PW91 predicts that B2 rhodium aluminide (space group Pm-3m, cubic) (remark: doubtful) has a density of electronic states g(E) within roughly 0.4 eV on either side of the Fermi level of 0.290 states/eV per atom.

DFT (PBEsol) gives cubic Al3BN4 (space group P-43m, cubic) a K_0 of 231 GPa.

DFT-LDA gives cubic LiTlGe (space group F-43m, cubic) (remark: without LO-TO splitting) a highest phonon wavenumber at q = 0 (without LO–TO splitting) of 229 cm^-1.

DFT (PBEsol) gives beta-MgPd3 (remark: without LO-TO splitting) a highest phonon wavenumber at q = 0 (without LO–TO splitting) of 267 cm^-1.

GFN1-xTB (tight binding) gives ZB gallium arsenide ([110] axis strained uniaxially by +1.2%) a strain energy E_s of 0.812 meV per atom and a uniaxial stress (tension positive) of 0.894 GPa.

PET-OMat-S (machine-learned potential) predicts that TiNiSi (space group F-43m) (+2.4% uniaxial strain along [001]) has a V/N of 14.6 Å^3/atom. As measured, unstrained TiNiSi (Pnma) has a volume of 13.19 Å³/atom (diffraction).

r2SCAN meta-GGA gives Ni2Ga3 (space group P-3m1) a ΔE_f of -0.43 eV/atom.

r2SCAN meta-GGA gives ZrSiC2 (space group P3m1) (-1.2% uniaxial strain along [11-20]) (remark: doubtful) an electron effective mass m* of 0.24 m_e.